First-principles data

| formula | space group | system | theory | remark | result | measured |
|---|---|---|---|---|---|---|
| S1 Te5 Zn6 | P3m1 | - | HSE06 hybrid DFT | - | theoretical band gap 1.48 eV | - |
| SrCaAu2Ga2 | P-3m1 | - | rSCAN | doubtful: the k-mesh, or the interpolation on it, may be too coarse | N(E) within ~0.2 eV of EF 0.532 states/eV per atom | - |
| SrNiYTaO6 | F-43m | - | SevenNet-0 (machine-learned potential) | without LO-TO splitting | highest optical phonon frequency at Γ 850 cm⁻¹ | - |
| TiTaFeCo | F-43m | - | DFT-LDA | - | lowest zone-center optical phonon frequency (negative if imaginary) 169.7 cm⁻¹ | - |
| Np1 Si1 | P2_1/m | biaxially strained by +4.5% in the (100) plane, cell otherwise fixed | GGA-PBEsol | - | N(E) within ~0.4 eV of EF 2.413 states/eV per atom; maximum local spin moment 3.407 μB; elastic strain energy 51.20 meV/atom; mean biaxial stress (tension positive) 8.268 GPa | - |
| TiCoAl2 | P4/mmm | - | GGA-PBEsol | - | lowest zone-center optical phonon frequency (negative if imaginary) 191.7 cm⁻¹ | - |
| Cu1 Ni1 Si2 Zr1 | I-4m2 | - | GGA-PBEsol | - | cell volume per atom 13.7 Å^3/atom | - |
| orthorhombic antiperovskite Sr3SiO | - | sheared by +0.75% between the [100] and [010] axes | HSE06 hybrid DFT | - | theoretical minimum direct energy gap 0.840 eV | unstrained Sr3SiO (Pnma): band gap 0.84 eV (powder, diffuse reflectance) |
| Al2 As1 In1 P2 | Imm2 | - | PBE0 | - | theoretical minimum direct energy gap 2.855 eV | - |
| Sn1 Te5 Zn4 | R-3m | - | HSE06 hybrid DFT | doubtful: it includes the strain energy of another functional's geometry | ΔEf -0.28 eV per atom | - |
| Ni3Ag6In2 | C2/m | - | HSE12s+SOC | - | cell volume per atom 16.2 Å^3/atom | - |
| Hf2 S6 Se4 Sn3 | P3m1 | - | r2SCAN+rVV10 | - | hole effective mass (harmonic mean over directions) 0.338 mₑ | - |
| As3 Ga7 N3 Sb1 | Imm2 | - | r2SCAN meta-GGA | - | ΔEf -0.17 eV per atom | - |
| Ca1 Mn1 O3 | Pm-3m | - | optB88-vdW | not the ground state | ΔEf -2.56 eV per atom | Ca1 Mn1 O3 (Pnma): formation enthalpy -1238 kJ/mol (powder) |
| Pd1 Ta1 | P4/nmm | biaxially strained by -1.5% in the (001) plane | r2SCAN meta-GGA | - | N(E) within ~0.2 eV of EF 0.500 states/eV per atom; average Fermi velocity 4.817 10⁵ m/s; elastic strain energy 7.035 meV/atom; mean biaxial stress (tension positive) -4.377 GPa | - |
| Hg2 Se1 Te1 | Pmmn | - | WC | doubtful: it includes the strain energy of another functional's geometry | ΔEf -0.10 eV per atom | - |
| Mg4 Mo3 N8 W1 | Imm2 | biaxially strained by -2% in the (001) plane | mBJ | - | theoretical band gap 0.81 eV | - |
| Fe4 Ni1 Pd2 Rh1 | P4/mmm | - | MACE-MPA-0 (machine-learned potential) | - | cell volume per atom 13.3 Å^3/atom | - |
| Fe1 Ni1 Se4 | P2_1/c | - | HSE06 hybrid DFT | doubtful | ΔEf -0.39 eV per atom | - |
| Pb1 Pt3 Sb1 Zn1 | P2_1/m | - | SevenNet-l3i5 (machine-learned potential) | doubtful: it relaxed to a cell whose proportions differ from the given one's by over 8% | cell volume per atom 20.3 Å^3/atom | - |
| Mo1 S2 Se2 Ta1 | - | 2D sheet, uniaxially strained by +4% along a shortest lattice vector, transverse dimensions unchanged | GGA-PBEsol | - | N(E) within ~0.2 eV of EF 0.511 states/eV per atom; elastic strain energy 17.01 meV/atom; in-plane uniaxial stress (+ tensile, − compressive) 4.179 N/m | - |
| Bi1 C2 Zn1 Zr4 | P-6m2 | - | r2SCAN meta-GGA | - | a-axis lattice constant 3.393 Å; lattice parameter c 14.39 Å; mass per unit volume 7.680 g/cm^3; ⟨dNN⟩ 2.503 Å | - |
| Ca1 O2 Sr1 | R-3m | biaxially strained by +1% in the (0001) plane | r2SCANh | - | theoretical minimum direct energy gap 4.958 eV | - |
| Hf3 Ni4 Ti3 Zn2 | I4mm | I4mm-ordered, unlike-pair fraction 78% | PET-OMat-S (machine-learned potential) | - | relative energy taking the I4/mmm atomic ordering with 100% unlike-species pairs as zero 2.398 meV/atom | - |